revPBE predicts that Na$_{6}$Si$_{3}$OS$_{8}$ [P2$_{1}$/c] has an atomic volume of 24.2 Å^3/atom. vdW-DF2 gives HoVO4 [I41/amd] a ΔH$_{f}$ of -3.39 eV atom⁻¹. vdW-DF-cx gives B2 TiCo [Pm-3m] a unit-cell edge length a of 2.945 angstrom. In the lab, it shows a = 2.993 Å (B2). B3LYP gives RhPb [P6/mmm] a unit-cell edge length a of 5.799 angstrom and a cell length c of 4.523 angstrom. Experiment gives RhPb (P6/mmm) a = 5.678, c = 4.428 Å (CoSn type, X-ray diffraction). RPBE gives chrysoberyl (BeAl$_{2}$O$_{4}$) (remark: of the electrons alone, at long wavelengths) a n of 1.78 and an optical birefringence of 0.00972. When it is measured, the refractive index is 1.75 (at 589 nm) and the size of the birefringence is 0.009 (chrysoberyl, single crystal, at 589 nm). AM05 predicts that ZnCr$_{2}$O$_{4}$ [Fd-3m] (remark: in its own antiferromagnetic order) has a magnetization M of 0.00 μB per atom. B3LYP predicts that PrFe$_{4}$P$_{12}$ [Im-3] (remark: 4f moments left out) has a magnetization M of 0.03 μB per atom. r2SCANh predicts that Pb2MnO4 [P-421c] has a computed band-gap energy of 2.41 eV. PBE0 predicts that Heusler Co$_{2}$FeGe has a ΔH$_{f}$ of -0.31 eV atom⁻¹. Experimentally, it has a formation enthalpy of -46 kJ/mol (give or take 0.022, at 298 K, by direct synthesis calorimetry). r2SCANh gives TeI$_{4}$ [I4$_{1}$/amd] (lattice parameters and atomic positions from r2SCAN+rVV10) a computed band-gap energy of 2.27 eV. hybrid DFT (HSE06) predicts that ZrSiO4 [I41/amd] has a unit-cell edge length a of 6.617 angstrom and a cell length c of 5.965 angstrom. Measurements on it find a = 6.604, c = 5.979 Å (zircon, powder, synthetic, undoped, X-ray diffraction). RPBE predicts that Cs$_{2}$CrO$_{4}$ [Pnma] has a ΔH$_{f}$ of -1.96 eV atom⁻¹. When it is measured, the formation enthalpy is -341.57 kcal/mol (298 K). B3LYP gives CdCl2-type NiI$_{2}$ [R-3m] (remark: it relaxed far from the starting structure) a unit-cell edge length a of 4.061 angstrom and a cell length c of 29.328 angstrom. When NiI2 (R-3m) is measured, a = 3.895, c = 19.63 Å (CdCl2 type, X-ray diffraction). BEEF-vdW predicts that half-Heusler GdPdBi has a unit-cell edge length a of 6.848 angstrom. Experiment gives it a = 6.68 Å (single crystal, XRD on crystal facets). BEEF-vdW predicts that EuF3 [Pnma] (remark: in its own antiferromagnetic order) has a magnetization M of 0.00 μB per atom. DFT (r2SCAN) predicts that BiCuOSe [P4/nmm] has a ΔH$_{f}$ of -0.72 eV atom⁻¹.